Calculated properties

Formula & Symmetry & Case & Method & Remark & Result & measured \\
\hline
ordered Ge$_{0.25}$Si$_{0.75}$ & P3m1, trigonal & - & WC & - & calculated minimum direct band gap 0.616 eV & - \\
Al$_{2}$GaNP$_{2}$ & P3m1, trigonal & - & PET-OMat-S+D3(BJ) (machine-learned potential) & - & cell volume per atom 16.8 Å3/atom & - \\
Si$_{2}$CSn & Fmm2, orthorhombic & -1% strain applied along the [001] axis & PET-OMat-S (machine-learned potential) & - & cell volume per atom 18.8 Å3/atom & - \\
BaSn2Sb2 & P-3m1 & - & DFT-LDA & - & E$_{form}$ -0.40 eV per atom & - \\
ordered Ta$_{0.25}$Nb$_{0.75}$ & Fm-3m, cubic & - & DFT (PBE) & - & calculated band gap 0.00 eV & - \\
9R Li & R-3m & - & DFT (PBEsol) & - & ρ × λ parallel to the c axis 9.341 10⁻¹⁶ Ω m²; E − E$_{bcc}$ -2.95 meV/atom & - \\
rocksalt CaS & Fm-3m, cubic & +1.6% (001) biaxial strain & DFT-LDA & - & strain energy 5.688 meV/atom; mean in-plane normal stress in the tension-positive convention 2.511 GPa & - \\
AlBP$_{2}$ & R3m, rhombohedral & -2% strain applied along the [11-20] axis & DFT (PBEsol) & doubtful: the gap is so narrow that the bands may be crossed or inverted & calculated band gap 0.05 eV & - \\
YGa2 & P6/mmm & -2.25% biaxial strain in the (11-20) plane, other dimensions held & DFT (PBEsol) & - & ⟨d$_{NN}$⟩ 2.597 Å; minimum first-shell distance around Ga 2.364 Å; d$_{max}$ from Ga to its first coordination shell 2.380 Å & - \\
SnCsP & P4/nmm, tetragonal & - & DFT (r2SCAN) & - & E$_{form}$ -0.12 eV per atom & - \\
HfTa$_{3}$C$_{4}$ & Pm-3m, cubic & keeping the Ta$_{3}$TiC$_{4}$ lattice & DFT (r2SCAN) & doubtful & mean density of states in a window of roughly ±0.2 eV centred on E$_{F}$ 0.256 states/eV per atom & - \\
AlRu & P-6m2, hexagonal & - & DFT (PBEsol) & - & E$_{form}$ -0.45 eV per atom & AlRu (Pm-3m): formation enthalpy = -120 kJ/mol \\
ordered AlP$_{0.5}$As$_{0.5}$ & P3m1, trigonal & +2.4% (0001) biaxial strain & hybrid DFT (HSE06) & - & calculated minimum direct band gap 2.314 eV & - \\
Ru2CuAl & I-4m2 & - & DFT (r2SCAN) & - & orientation-averaged ρλ product 9.254 10⁻¹⁶ Ω m²; ρλ perpendicular to the c-axis 8.706 10⁻¹⁶ Ω m²; ρ × λ parallel to the c axis 10.59 10⁻¹⁶ Ω m²; ν$_{VRH}$ 0.363; v$_{L}$ (polycrystal) 5.843 km/s; polycrystalline transverse sound velocity 2.708 km/s & - \\
Mg$_{3}$Li$_{5}$ & Cmmm, orthorhombic & - & PET-OMAD-S (machine-learned potential) & doubtful: the cell and its end members may not have kept one structure & alloy formation energy referenced to the P63/mmc phases of magnesium and lithium -40.62 meV/atom & - \\
zinc-blende BP & F-43m & -0.75% biaxial strain in the (110) plane & DFT (r2SCAN) & - & cell volume per atom 11.5 Å3/atom & unstrained BP (F-43m): volume = 11.77 Å³/atom (diffraction) \\